ZrSnSSe3 (#156), -1% isotropic strain within the (0001) plane | PBE+D3(BJ) | volume 24 Å³ per atom
Pb2SSe (Pmn21), on the lattice of Sn2SSe | rev-vdW-DF2 | average nearest-neighbour interatomic distance 2.845 angstrom | mean distance d_avg of the 3 nearest atoms from the Pb site 2.921 angstrom
SnGe2Te3 (#164), +1% isotropic strain within the (0001) plane | GGA-PBEsol | lattice strain Δd/d0 of the (0001) planes -0.870 %
w-boron nitride (#186) | PBE+D3(BJ) (remark: without LO-TO splitting) | maximum zone-center phonon frequency (no LO-TO splitting) 1122 1/cm; vs measured: BN (hexagonal, AA' stacking, P63/mmc): highest zone-centre phonon = 1367 cm⁻¹ (infrared spectroscopy)
HfTa2TiSi4 (#25) | GGA-PBE | DOS near EF (about ±0.2 eV) 0.458 states/eV per atom
NiAs-type chromium monoselenide, strained +3.6% in shear between [1-100] and [0001] | GGA-PBEsol (remark: not the ground state) | DOS near EF (about ±0.2 eV) 0.492 states/eV per atom | spin polarisation of the electronic states near the Fermi level 43.77 % | largest local spin magnetic moment μ_spin 3.907 Bohr magnetons; vs measured: unstrained CrSe (P63/mmc): ordered moment = 2.9 μB (powder, for Cr, in the basal plane, neutron diffraction)
TaMnB4 (#160), +1% isotropic strain within the (0001) plane | MACE-MPA-0 (machine-learned potential) | volume 9 Å³ per atom
InAl5P6 (Cm), -3% uniaxial strain along [010] | HSE06@PBE | calculated lowest direct band-gap energy E_dir 2.640 eV
Au3Cu5Sb8 (#164), +2% isotropic strain within the (0001) plane | GGA-PBEsol | volume 21 Å³ per atom
VNbO4 (#119), AFM, alternating (110) planes | HSEsol | net magnetization 0.0 μ_B/atom
Si5C3 (#6) | GGA-PBEsol | calculated E_gap 0.0 eV
AuInNCl (#160) | GGA-PBE | calculated E_gap 0.0 eV
HfZrO4 (hafnium zirconate) (#115) | SCAN | volume 11 Å³ per atom
RuSn2 (#140) | GGA-PBE | DOS near EF (about ±0.2 eV) 0.661 states/eV per atom
PbTiO2S (#123) | r²SCAN | volume 15 Å³ per atom
InGaAlP3 (#44) | GGA-PBE (remark: doubtful) | CBM effective mass 0.17 m0
ZrW2TaSi8 (#21) | PET-OMat-S (machine-learned potential) (remark: without LO-TO splitting) | maximum zone-center phonon frequency (no LO-TO splitting) 445 1/cm
MgZnBr4 (#65) | DFT-LDA (remark: without LO-TO splitting) | maximum zone-center phonon frequency (no LO-TO splitting) 291 1/cm
Sr3HfTi2O9 (#123), +1% isotropic strain within the (100) plane | r²SCAN | lattice parameter c 12.01 angstrom | crystallographic density Dx 5.874 g/cm³ | average nearest-neighbour interatomic distance 2.136 angstrom | minimum first-shell distance around Hf 1.987 angstrom | distance from hafnium to the furthest atom in its first coordination sphere 2.103 angstrom | lattice strain Δd/d0 of the (100) planes -0.516 %
InNiHfF7 (#63) | PBE+U | lattice parameter a 6.541 angstrom | b 11.27 angstrom | lattice parameter c 8.057 angstrom
PdFePtNi9 (P4mm) | GGA-PBE | net magnetization 0.8 μ_B/atom
stishovite (silicon(IV) oxide) | revPBE | volume 8 Å³ per atom; vs measured: volume = 7.77 Å³/atom (300 K, diffraction)
AgBP2S6, 2D form, isotropic in-plane strain of +0.75% | MACE-MPA-0 (machine-learned potential) (remark: without LO-TO splitting) | maximum zone-center phonon frequency (no LO-TO splitting) 633 1/cm
wurtzite CdSe (P63mc) | SevenNet-0+D3(BJ) (machine-learned potential) | volume 29 Å³ per atom; vs measured: volume = 28.05 Å³/atom (diffraction)
ScTaBi2Cl2 (#10) | PBE+D3(BJ) | DOS near EF (about ±0.2 eV) 0.507 states/eV per atom
As (arsenic) (#64), uniaxial [001] strain of +3%, laterally clamped | PBE+D3(BJ) (remark: without LO-TO splitting) | maximum zone-center phonon frequency (no LO-TO splitting) 252 1/cm; vs measured: unstrained As (Cmce): highest zone-centre phonon = 254.5 cm⁻¹ (295 K, Raman)
Sr5Cd4Al (P4/mmm) | GGA-PBEsol | DOS near EF (about ±0.2 eV) 0.670 states/eV per atom | Voigt–Reuss–Hill shear modulus 16.41 GPa | E_VRH 42.59 GPa | C11 44.88 GPa | C12 33.38 GPa | C13 28.19 GPa
wurtzite indium monophosphide (#186), +2% isotropic strain within the (0001) plane | WC | total energy per atom referenced to zero strain 8.539 meV per atom | average in-plane stress (tensile positive) 2.599 GPa
Ta7NbC8 (#12) | GGA-PBEsol | DOS near EF (about ±0.4 eV) 0.318 states/eV per atom
TaMoS4 (#187), at a pressure of 3 GPa | DFT-LDA | DOS near EF (about ±0.2 eV) 0.398 states/eV per atom
PbZnSiSe4 (#82) | rev-vdW-DF2 | CBM effective mass 0.65 m0
LaInN2 (#123), at a pressure of 12 GPa | WC | DOS near EF (about ±0.2 eV) 0.284 states/eV per atom